When Cu2HgZrSe2Te2 in Fmm2 (+1% biaxial strain in the (100) plane) is calculated with r2SCAN meta-GGA, the theoretical E_gap is 0.45 eV.

When ordered Sc0.5Al0.5N in R-3m is calculated with SCAN, the theoretical E_gap is 0.88 eV.

We ran DD-RSH-CAM on K4Cu4SeS3 in Imm2 and found that its theoretical E_gap is 2.07 eV.

When AgKF2 in P63/mmc ((11-20) plane strained biaxially by +3%, remaining dimensions unchanged) is calculated with r2SCAN+D3(BJ), the theoretical E_gap is 2.12 eV.

We ran HSE06 hybrid DFT on CdNi6Ta in P4/mmm (fixed TaNi6In cell) and found that its theoretical E_gap is 0.00 eV.

We ran AM05+U on Cu4CdSrO6 in Pmm2 and found that its theoretical E_gap is 0.00 eV.

When PbTl2HgBr4 in C2/m is calculated with GW (G0W0@r2SCAN), the theoretical E_gap is 3.11 eV.

We ran r2SCAN meta-GGA on ordered Zr2Ge0.5Si0.5 in I422 ((100) plane strained biaxially by -3%) and found that its theoretical E_gap is 0.00 eV.

When Bi3PS2 in Immm is calculated with MS1, the theoretical E_gap is 0.00 eV.

When Sn2Ag4S2TeSe3 in P1 is calculated with DFT (PBEsol), the theoretical E_gap is 0.00 eV.

We ran HSE06 hybrid DFT on ilmenite cadmium metastannate ((10-10) plane strained biaxially by +2.4%, remaining dimensions unchanged) and found that its theoretical E_gap is 2.51 eV. Measurements on unstrained CdSnO3 (ilmenite, R-3) find a band gap of 3.07 eV.

When anatase titanium dioxide (shear strain of +3% between the [100] and [001] directions) is calculated with LDA+U, the theoretical E_gap is 2.42 eV. Experiment gives unstrained TiO2 (anatase, I41/amd) a band gap of 3.2 eV.

When Al4YZn in P-3m1 is calculated with HSE12s, the theoretical E_gap is 0.00 eV.

We ran r2SCANh on ordered Sn0.2Si0.3Ge0.5 in R3m (shear strain of +1.5% between the [0001] and [1-100] directions) and found that its theoretical E_gap is 0.49 eV.

When Mg2PbH6 in P4/mmm is calculated with PBE0, the theoretical E_gap is 2.80 eV.

We ran HSE06 hybrid DFT on B2Ga2Al3As7 in R3m and found that its theoretical E_gap is 0.99 eV.

We ran GW (G0W0@HSE06) on In3AlSi2S2 in C2 and found that its theoretical E_gap is 1.80 eV.

We ran PBEsol+DMFT on PtIr4Ti in F-43m and found that its theoretical E_gap is 0.00 eV.

We ran PBE0 on ZnAg2GeTe4 in I-4 and found that its theoretical E_gap is 1.46 eV.

We ran HSE06 hybrid DFT on karelianite (vanadium sesquioxide) ((10-10) plane strained biaxially by -2%) (remark: doubtful) and found that its theoretical E_gap is 1.14 eV. In the lab, unstrained V2O3 (phase not stated) shows a band gap of 0.6 eV (approximate, insulating phase below about 150 K).

We ran HSE06 hybrid DFT on SrBaTe2O8 in R-3 and found that its theoretical E_gap is 4.55 eV.

When rhombohedral Al4C3 in R-3m (-2% biaxial strain in the (10-10) plane) is calculated with r2SCAN meta-GGA, the theoretical E_gap is 1.45 eV. In the lab, unstrained Al4C3 (R-3m) shows a band gap of 2.3 eV (single crystal, optical absorption).

When Sn2Pt2S7Te in Cm (+1.8% shear strain between [001] and [010]) is calculated with HSE06 hybrid DFT, the theoretical E_gap is 1.17 eV.

We ran rev-vdW-DF2 on Rb2GeClBr3 in Immm and found that its theoretical E_gap is 1.35 eV.